First-principles data

Si2O3F2 (Fdd2) was studied in HSE06, where its theoretical band gap equals 7.88 eV.
Rb<sub>3</sub>Bi<sub>2</sub>Br<sub>9</sub> (P1, triclinic) was studied in r2SCAN+rVV10, where its theoretical band gap equals 3.08 eV. When Rb3Bi2Br9 (orthorhombic, Pnma) is measured, the band gap is 2.62 eV.
KAlS<sub>2</sub> (I-42d, tetragonal) was studied in r2SCANh, where its theoretical band gap equals 5.02 eV.
Within HSE06, ZnBe4Se5 (I-4) is found to have a theoretical band gap of 3.59 eV.
Within HSE06, LiNbIrGa (F-43m, cubic) is found to have a theoretical band gap of 1.00 eV.
Within r2SCAN+U, LiTiO<sub>2</sub> (Fddd, orthorhombic) is found to have a theoretical band gap of 0.26 eV.
Within r2SCAN+U, Sr2CuNiO4 (I4/mmm) is found to have a theoretical band gap of 0.00 eV.
P<sub>4</sub>Se<sub>5</sub>S (Cm, monoclinic) was studied in HSE06, where its theoretical band gap equals 1.72 eV.
AcAuSb (P6<sub>3</sub>/mmc, hexagonal) was studied in r2SCAN, where its theoretical band gap equals 0.00 eV.
Within r2SCAN, V3NiPt2 (P4/mmm) is found to have a theoretical band gap of 0.00 eV.
TlAuTe (P2<sub>1</sub>3, cubic) was studied in HSE06, where its theoretical band gap equals 1.09 eV.
BeSe (P4/nmm, tetragonal) was studied in rev-vdW-DF2, where its theoretical band gap equals 2.61 eV. As measured, BeSe (F-43m) has a band gap of 4.2 eV.
Within DD-r2SCANH, Ca<sub>2</sub>BeP<sub>2</sub> (Ibam, orthorhombic) is found to have a theoretical band gap of 1.70 eV.
Ag<sub>5</sub>PS<sub>4</sub>Cl<sub>2</sub> (Amm2, orthorhombic) was studied in PBE, where its theoretical band gap equals 1.29 eV. Measurements on it find an optical gap of 2.71 eV (at room temperature, by diffuse reflectance).
Mn3Zn3GeAs2 (Amm2) was studied in r2SCAN, where its theoretical band gap equals 0.00 eV.
BaAg<sub>2</sub>Te<sub>2</sub> (Pnma, orthorhombic) was studied in HSE06, where its theoretical band gap equals 1.48 eV.
Within r2SCANh, CsRu(PO<sub>4</sub>)<sub>2</sub> (C2/m, monoclinic) is found to have a theoretical band gap of 1.98 eV.
Y3PS3 (Pm-3m) was studied in HSE06, where its theoretical band gap equals 1.02 eV.
Within PBEsol, TiCo<sub>2</sub>Be (Fm-3m, cubic) is found to have a theoretical band gap of 0.00 eV.
K2MgSiS4 (C2) was studied in r2SCAN, where its theoretical band gap equals 3.81 eV.
ZnIn<sub>2</sub>S<sub>4</sub> (I-4, tetragonal) was studied in r2SCANh, where its theoretical band gap equals 2.70 eV. In the lab, ZnIn2S4 (phase not stated) shows a band gap of 2.59 eV.
Mn<sub>2</sub>Co<sub>2</sub>Zn (R-3m, rhombohedral) was studied in r2SCAN, where its theoretical band gap equals 0.00 eV.
Within HSE06, ScGaO<sub>3</sub> (P6<sub>3</sub>/mmc, hexagonal) is found to have a theoretical band gap of 4.70 eV.
Within DD-RSH-CAM, CaAl2S4 (I-4) is found to have a theoretical band gap of 5.93 eV. As measured, CaAl2S4 (Fddd) has a band gap of 4.83 eV (single crystal, 13 K, optical absorption).
Lu<sub>2</sub>WO<sub>6</sub> (Fddd, orthorhombic) was studied in r2SCAN, where its theoretical band gap equals 3.09 eV.
Within HSE06, Na2SrSn (F-43m) is found to have a theoretical band gap of 0.28 eV.
Within HSE06, CsRbAu<sub>2</sub> (Fm-3m, cubic) is found to have a theoretical band gap of 0.65 eV.
Within HSE06, SiC (Pbam, orthorhombic) is found to have a theoretical band gap of 3.33 eV. When SiC (6H, P63mc) is measured, the band gap is 2.86 eV (300 K).
PdBr2 (R-3m) was studied in r2SCAN+rVV10, where its theoretical band gap equals 0.76 eV.
Within r2SCAN, Rb<sub>2</sub>KIrO<sub>6</sub> (Fm-3m, cubic) is found to have a theoretical band gap of 0.64 eV.
Within HSE06, Na<sub>2</sub>CS<sub>3</sub> (C2/c, monoclinic) is found to have a theoretical band gap of 2.53 eV.
Within PBE, LiH<sub>5</sub>TeO<sub>6</sub> (P1, triclinic) is found to have a theoretical band gap of 2.86 eV.